Computed values

## cobalt palladium germanide (CoPdGe2) (Pmc2_1, no. 26)
DFT (r2SCAN) results
cell volume per atom: 14.5 Å^3/atom

## BeAl2C2 (P-4m2)
DFT (r2SCAN) results
cell volume per atom: 10.3 Å^3/atom

## L12 SnPt3
DFT (r2SCAN) results
cell volume per atom: 16.3 Å^3/atom
measured: volume = 16.00 Å³/atom (diffraction)

## TiCu8Te4I4 (F-43m, no. 216)
DFT (PBEsol) results
cell volume per atom: 24.6 Å^3/atom

## Te15SeO48 (R-3, no. 148)
r²SCANh results
cell volume per atom: 11.3 Å^3/atom

## zirconium iron antimonide (Zr3FeSb3) (Cmc2_1, no. 36)
DFT (r2SCAN) results
cell volume per atom: 21.6 Å^3/atom

## yttrium aluminum nitride (YAlN2) (Pnma, no. 62)
DFT (r2SCAN) results
cell volume per atom: 12.0 Å^3/atom

## mercury vanadium molybdenum oxide (Hg8VMo7O32) (P2, no. 3)
DFT (r2SCAN) results
cell volume per atom: 13.7 Å^3/atom

## NbNi6As (Pm-3m)
DFT (r2SCAN) results
cell volume per atom: 11.7 Å^3/atom

## intermetallic Mg2IrCu3 (P6_3/mmc, no. 194)
DFT (r2SCAN) results
cell volume per atom: 14.5 Å^3/atom

## NbTeCl (C2/m, no. 12)
r²SCAN+D4 results
cell volume per atom: 25.0 Å^3/atom

## ordered Mg0.4Zn0.6Te0.2S0.8 (R3m, no. 160)
DFT (r2SCAN) results
cell volume per atom: 22.6 Å^3/atom